{"formula": "wurtzite CdSe", "sg": "P63mc", "measured": "C33 = 81.7 GPa (hexagonal, 298 K, ultrasound), C44 = 13.2 GPa, Poisson's ratio = 0.37, longitudinal speed of sound = 3.86 km/s (single crystal, 300 K, piezoelectrically active mode), transverse speed of sound = 1.622 km/s (polycrystal, 295 K, ultrasonic pulse-echo), Debye temperature = 180 K", "xc": "DFT-LDA", "elastic constant C33 [GPa]": 89.02, "elastic constant C44 [GPa]": 13.12, "Poisson's ratio (Hill average)": 0.381, "longitudinal speed of sound in a polycrystal [km/s]": 3.696, "transverse speed of sound in a polycrystal [km/s]": 1.621, "elastic Debye temperature [K]": 179.9}
{"formula": "Hf₂TiMoSi₄", "sg": "Pm, monoclinic", "case": "(001)-plane biaxial strain: +1%", "xc": "WC", "density of states within about 0.2 eV of the Fermi level [states/eV per atom]": 0.565}
{"formula": "TiSi₃O₈", "sg": "C2, monoclinic", "xc": "SevenNet-0 (machine-learned potential)", "formation energy [eV/atom]": -2.89}
{"formula": "Si4GeCSn2", "sg": "Cm", "case": "-0.75% biaxial strain in the (001) plane", "xc": "r²SCAN", "density of states within about 0.2 eV of the Fermi level [states/eV per atom]": 0.082, "energy relative to the unstrained cell [meV/atom]": 1.328, "mean in-plane stress, positive in tension [GPa]": -1.297}
{"formula": "BaCuZrO₄", "sg": "I4mm, tetragonal", "xc": "GGA-PBEsol", "remark": "doubtful", "density of states within about 0.2 eV of the Fermi level [states/eV per atom]": 0.102}
{"formula": "RuCo3Si4", "sg": "R3", "case": "+3% biaxial strain in the (10-10) plane", "xc": "GGA-PBEsol", "volume [Å³/atom]": 11.6}
{"formula": "PrRh₃C₂", "sg": "P6/mmm, hexagonal", "xc": "GGA-PBE", "density [g/cm³]": 10.06, "mean distance to the nearest neighbour [Å]": 2.352, "lattice constant a [Å]": 5.378, "lattice constant c [Å]": 3.120, "mean distance from the Rh site to its 4 nearest neighbours [Å]": 2.201}
{"formula": "SrBiNO₂", "sg": "I4/mcm, tetragonal", "case": "under an applied pressure of 2.5 GPa", "xc": "r²SCAN", "remark": "doubtful", "density of states within about 0.2 eV of the Fermi level [states/eV per atom]": 0.314}
{"formula": "B2 CoAl", "sg": "Pm-3m, cubic", "case": "(001)-plane biaxial strain: +1%", "xc": "r²SCAN", "density of states within about 0.2 eV of the Fermi level [states/eV per atom]": 0.375, "mean Fermi velocity [10⁵ m/s]": 3.187, "energy relative to the unstrained cell [meV/atom]": 2.610, "mean in-plane stress, positive in tension [GPa]": 3.757}
{"formula": "Sr₂BrI₃", "sg": "P3m1, trigonal", "xc": "SevenNet-l3i5+D3(BJ) (machine-learned potential)", "shear modulus (Hill average) [GPa]": 5.48, "Young's modulus (Hill average) [GPa]": 14.34, "elastic constant C11 [GPa]": 24.69, "elastic constant C12 [GPa]": 10.32, "elastic constant C13 [GPa]": 8.75, "elastic constant C33 [GPa]": 13.26}
{"formula": "SnGeSi4N8", "sg": "Pm", "case": "-1.2% uniaxial strain along [100]", "xc": "GGA-PBE", "volume [Å³/atom]": 11.8}
{"formula": "BaCa₂S₃", "sg": "P-3m1, trigonal", "xc": "RPBE", "electron effective mass [m_e]": 0.41}